Formula, Symmetry, Case, expt., Theory, Remark, Result
AuMg3, "P63/mmc, no. 194", -, volume = 19.72 Å³/atom (diffraction), PET-OMAD-S (machine-learned potential), -, mean atomic volume 19.8 Å³ per atom
(101) tetragonal thallium indium selenide surface, -, 10.4 Å film, -, DFT (r2SCAN), -, ionization potential (IP) 4.99 eV
Sc2InAlO6, "Cm, no. 8", -, -, SCAN, doubtful: it includes the strain energy of another functional's geometry, ΔE_mix vs. C2/m InScO3 and C2/m AlScO3 80.94 meV atom⁻¹
WTaTe4, "P-6m2, no. 187", "antimony substitutional on tungsten (SbW), 1 in 4", -, DFT (r2SCAN), doubtful, mean density of states in a window of roughly ±0.4 eV centred on E_F 0.567 states/eV per atom
KAlTi2O6, Amm2, "(110) surface, 4.3 Å film", -, hybrid DFT (HSE06), -, ionization potential (IP) 7.39 eV
(0001) δ-Ni2Al3 surface, -, 14.7 Å film, -, DFT (PBE), -, work function 4.33 eV
HgZnSTe, "P3m1, no. 156", -, -, DFT (r2SCAN), -, mean atomic volume 27.3 Å³ per atom
VTaMgO6, "Amm2, no. 38", -, -, DFT (PBEsol), -, crystal density 4.152 g/cc; average nearest-neighbor distance ⟨d_NN⟩ 1.796 angstrom; lattice constant a 5.410 angstrom; cell parameter along the b axis 5.503 angstrom; unit-cell parameter c 9.464 angstrom; ⟨d_NN⟩ for V 1.639 angstrom
(11-20) ZnCdO2 surface, "R3m, no. 160", 6.9 Å film, -, PBE+D3(BJ), -, CBM depth below vacuum 4.87 eV
alpha-diarsenic tritelluride, -, "2D slab, 1 layer", -, HSE06@PBE, -, CBM depth below vacuum 3.96 eV
TaP, I41md, "(110) surface, 7.1 Å film", -, PET-OMAD-S (machine-learned potential), -, specific surface energy 2.57 J/m2
NiBe4Si, "F-43m, no. 216", "aluminum substitutional on beryllium (AlBe), 1 in 16", -, RPBE, doubtful, mean density of states in a window of roughly ±0.4 eV centred on E_F 0.259 states/eV per atom